First-principles data

We ran DFT (PBEsol) on hexagonal tungsten gallium carbide (W₂GaC) (space group P6₃/mmc) (under 4.5 GPa pressure) and found that its density of states N(E) averaged over approximately EF ± 0.2 eV is 0.518 states/eV per atom. We ran hybrid DFT (HSE06) on trigonal intermetallic SrMg₂Bi₂ (space group P-3m1) and found that its atomic volume is 32.0 Å^3/atom. When V2Os (space group P-3m1) is calculated with DFT (r2SCAN), the mass density is 12.12 g/cm³, the average nearest-neighbour interatomic distance is 2.561 Å, the lattice parameter a is 4.226 Å, the lattice parameter c is 5.177 Å and the avg. NN distance at the Os site (8 neighbors) is 2.592 Å. We ran PET-OMAD-S (machine-learned potential) on TlInS2 (space group R3m) and found that its atomic volume is 23.4 Å^3/atom. Measurements on TlInS2 (P63/mmc) find a volume of 23.63 Å³/atom (diffraction). We ran hybrid DFT (HSE06) on CsSnH (space group Ama2) (+1.5% shear strain between [010] and [100]) and found that its calculated E_gap is 1.08 eV. When rhombohedral thallium bismuth fluoride (TlBiF₆) (space group R-3m) is calculated with MS0, the atomic volume is 17.6 Å^3/atom. We ran SCAN0 on monoclinic copper mercury indium selenide (Cu₂HgIn₂Se₅) (space group Cm) and found that its calculated E_gap is 1.12 eV. When rhombohedral P (space group R-3m) (under 4 GPa pressure) is calculated with PET-OMat-S+D3(BJ) (machine-learned potential), the atomic volume is 18.3 Å^3/atom. Experimentally, P (Cmce) at ambient pressure has a volume of 19.03 Å³/atom (293 K, diffraction). When FrKI2 (space group R-3m) (+3% biaxial strain in the (0001) plane, other dimensions held) is calculated with HSE06+BSE, the refractive index n at 589 nm with electron-hole interaction is 1.923. We ran hybrid DFT (HSE06) on TiTaMnNi (space group F-43m) (-1% biaxial strain in the (001) plane) (remark: without LO-TO splitting) and found that its highest phonon wavenumber at q = 0 (without LO–TO splitting) is 271 1/cm. When monoclinic AgCuGa₂Te₃S (space group Cm) (-1.5% isotropic strain within the (001) plane) is calculated with r²SCAN+SOC, the atomic volume is 26.1 Å^3/atom. When Au2CrO2 (space group P-3m1) (+1% biaxial strain in the (0001) plane, other dimensions held) is calculated with DFT (r2SCAN), the spin polarisation near the Fermi level is 85.27 %, the largest on-site spin moment is 2.434 μ_B, the strain energy per atom is 2.955 meV/atom and the avg. in-plane stress (+ = tension) is 3.529 GPa.